PET-OMat-S+D3(BJ) (machine-learned potential) gives In6As5P (space group P31m, no. 157) a volume per atom of 28.1 A^3/atom.

DFT (PBEsol) gives β-Sr2SiO4 (space group P21/c) a volume per atom of 13.7 A^3/atom.

hybrid DFT (HSE06) predicts that YAl3O6 (space group C2/c, no. 15) has a volume per atom of 10.6 A^3/atom.

DFT (PBEsol) gives Fe5Co3PdNi (space group P4mm, no. 99) a volume per atom of 11.4 A^3/atom.

PET-OMat-S+D3(BJ) (machine-learned potential) gives Te2As2S (space group R-3m, no. 166) a volume per atom of 24.8 A^3/atom.

hybrid DFT (HSE06) predicts that ordered La2FeAl0.5Ga0.5C (space group I4/mmm, no. 139) (remark: doubtful) has a volume per atom of 22.6 A^3/atom.

SCAN+rVV10 predicts that Lu2CCl2 (space group C2/m, no. 12) has a volume per atom of 19.9 A^3/atom.

DFT (r2SCAN) predicts that MgTaIr2 (space group P4/mmm) has a volume per atom of 15.6 A^3/atom.

In the lab, BaAgSb (P63/mmc) shows a volume of 30.99 Å³/atom (diffraction). DFT (PBEsol) gives BaAgSb (space group I41md, no. 109) a volume per atom of 30.7 A^3/atom.

DFT (r2SCAN) gives La6AgGa (space group I4/mmm, no. 139) a volume per atom of 31.7 A^3/atom.

r²SCAN+D3(BJ) gives Al12Si (space group Im-3, no. 204) a volume per atom of 16.2 A^3/atom.

hybrid DFT (HSE06) gives InGa3Al2N6 (space group P31m) a volume per atom of 11.6 A^3/atom.

DFT (r2SCAN) predicts that ordered Tl2Zn0.5Hg0.5SnS4 (space group P2, no. 3) has a volume per atom of 27.5 A^3/atom.

hybrid DFT (HSE06) predicts that K2LiRhH6 (space group Fm-3m, no. 225) has a volume per atom of 12.0 A^3/atom.

PET-OMat-S (machine-learned potential) predicts that VFeMo6B8 (space group Cm) has a volume per atom of 10.0 A^3/atom.

DFT (PBEsol) gives ordered Si0.25Ge0.75O2 (space group P21212, no. 18) a volume per atom of 14.8 A^3/atom.

Measurements on Ca3PCl3 (Pm-3m) find a volume of 26.22 Å³/atom (diffraction). DFT (r2SCAN) predicts that Ca3PCl3 (space group Pm-3m) has a volume per atom of 26.3 A^3/atom.

hybrid DFT (HSE06) gives CuNiSbS3 (space group P212121) a volume per atom of 19.6 A^3/atom.

MACE-MPA-0 (machine-learned potential) gives Ba2Sn3O8 (space group C2/m, no. 12) a volume per atom of 16.8 A^3/atom.

DFT (PBEsol) gives Ta3TiC3Si (space group Cm, no. 8) a volume per atom of 12.8 A^3/atom.

DFT (PBEsol) predicts that Ni3Si4 (space group C2/m, no. 12) has a volume per atom of 12.4 A^3/atom.

When Rb2PdI6 (Fm-3m) is measured, the volume is 38.87 Å³/atom (diffraction). MACE-MPA-0 (machine-learned potential) predicts that Rb2PdI6 (space group Fm-3m) has a volume per atom of 41.1 A^3/atom.

DFT (PBEsol) gives Ir4Co2Ru3 (space group Immm) a volume per atom of 13.0 A^3/atom.

In experiments on VO2 (P21/c), the volume is 9.84 Å³/atom (diffraction). SevenNet-0 (machine-learned potential) gives VO2 (space group Cmcm) a volume per atom of 12.7 A^3/atom.

rVV10 predicts that Ta5Te2 (space group I4/mmm, no. 139) has a volume per atom of 21.9 A^3/atom.

DFT (PBEsol) predicts that Ti9Zn3C2N (space group P-3m1, no. 164) has a volume per atom of 13.8 A^3/atom.

MACE-MPA-0 (machine-learned potential) predicts that Zr2SbO2 (space group Fmmm, no. 69) has a volume per atom of 15.8 A^3/atom.

rSCAN gives OsAl2 (space group I4/mmm) a volume per atom of 13.8 A^3/atom.

PET-OMat-S (machine-learned potential) predicts that AgCu2GaS4 (space group Fmm2, no. 42) has a volume per atom of 19.7 A^3/atom.

DFT (PBEsol) gives La6IrSn2 (space group P-62m, no. 189) a volume per atom of 29.8 A^3/atom.

PET-MAD-S 1.6 (machine-learned potential) gives KTlAu2I4 (space group I222, no. 23) a volume per atom of 38.8 A^3/atom.

PET-MAD-S 1.6 (machine-learned potential) predicts that Sc4TaS2 (space group Cmcm, no. 63) has a volume per atom of 20.2 A^3/atom.